Calculated properties

## GaB<sub>4</sub>P<sub>4</sub>As (space group No. 160)
SevenNet-0 (machine-learned potential) results
remark: without LO-TO splitting
highest phonon wavenumber at q = 0 (without LO–TO splitting): 681 cm^-1

## ordered Ge<sub>0.25</sub>Si<sub>0.75</sub>O<sub>2</sub> (space group No. 149), P312 order with 50% unlike pairs
rigid-ion Morse (force field) results
V/N: 17.6 Å^3/atom

## HfZrNb2O8 (space group Pmm2), +2.25% biaxial strain in the (001) plane
AM05 results
remark: doubtful: the average over energy may be far from the value at the Fermi level itself, and can even change the other way
density of states within about 0.4 eV of the Fermi energy: 0.500 states/eV per atom

## zinc-blende aluminium phosphide (space group No. 216)
PBE results
orientationally averaged electronic relative permittivity ε<sub>r</sub>,∞: 8.157
directionally averaged long-wavelength refractive index: 2.856
birefringence (n<sub>e</sub> − n<sub>o</sub>): 0.000
expt.: electronic permittivity = 7.54, refractive index = 3 (zincblende, at 500 nm)

## FePdB<sub>2</sub> (space group No. 38)
PBE results
lattice parameter a: 3.058 Å
length of lattice vector b: 3.087 Å
lattice parameter c: 7.928 Å
calculated density: 8.159 g/cm^3
mean NN distance: 1.997 Å
smallest first-neighbour distance of iron: 2.143 Å

## PbSnBr2I2 (space group Pm)
rev-vdW-DF2 results
ΔH<sub>f</sub>: -0.96 eV per atom

## Co3Sn3Si (space group Cm), +2% biaxial strain in the (001) plane
r²SCAN results
calculated band-gap energy: 0.00 eV

## Tl2Na2OBr2 (space group I4/mmm)
LDA (VWN) results
calculated minimum direct band gap: 0.650 eV

## CrFeRh4Ge2 (space group R-3m)
PBE results
total magnetic moment per atom: 0.99 μ_B/atom

## Cs<sub>2</sub>AgYCl<sub>6</sub> (space group No. 123)
HSE06 results
calculated band-gap energy: 1.65 eV

## CdHgZnTe<sub>3</sub> (space group No. 44)
revTPSS results
remark: doubtful: it includes the strain energy of another functional's geometry
ΔH<sub>f</sub>: -0.24 eV per atom

## Na<sub>2</sub>CuF<sub>4</sub> (space group No. 14), +1.5% biaxial strain in the (100) plane
PBEsol results
lattice parameter a: 3.262 Å
length of lattice vector b: 9.355 Å
lattice parameter c: 5.715 Å
calculated density: 3.538 g/cm^3
mean NN distance: 2.020 Å
smallest first-neighbour distance of fluorine: 1.909 Å
expt.: Na2CuF4 (P21/c): a = 3.267 Å (single crystal, single-crystal X-ray diffraction, on the paper's own axes)